With DFT-PBEsol, we obtain for the (10-10) surface of BaSr2O3 (space group P-3m1) (12.8 Å film) a VBM depth below vacuum of 2.6 eV. With RPBE, we obtain for an isolated sheet of PbSiCTe (space group R3m, #160) (1-layer slab) (remark: doubtful) a VBM depth below vacuum of 4.3 eV. Calculations on the (100) surface of tetragonal SrTiO3 (space group I4/mcm) (8.3 Å film) with DFT-PBE yield a VBM depth below vacuum of 6.1 eV. As measured, SrTiO3 (cubic perovskite, Pm-3m) has an ionisation energy of 7.5 eV ((001) face, photoelectron spectroscopy). With DFT-PBE, we obtain for the (100) surface of α-PbO2-type GeO2 (space group Pbcn) (8.7 Å film) a VBM depth below vacuum of 8.4 eV. Calculations on the (010) surface of TaNbO5 (space group P21/m) (7.7 Å film) with DFT-PBE yield a VBM depth below vacuum of 6.5 eV. Calculations on an isolated sheet of MoWS2Se2 (space group Cm, #8) (3 ML) with HSE03 (remark: doubtful) yield a VBM depth below vacuum of 5.4 eV. Calculations on the (11-20) surface of AlIn4Sb5 (space group R3m, #160) (9.1-Å-thick slab) with DFT-PBEsol yield a VBM depth below vacuum of 4.7 eV. Calculations on the (10-10) surface of SnGe3 (space group P-3m1, #164) (14.4 Å thick hydrogen-passivated film) with DFT-PBEsol yield a VBM depth below vacuum of 4.2 eV.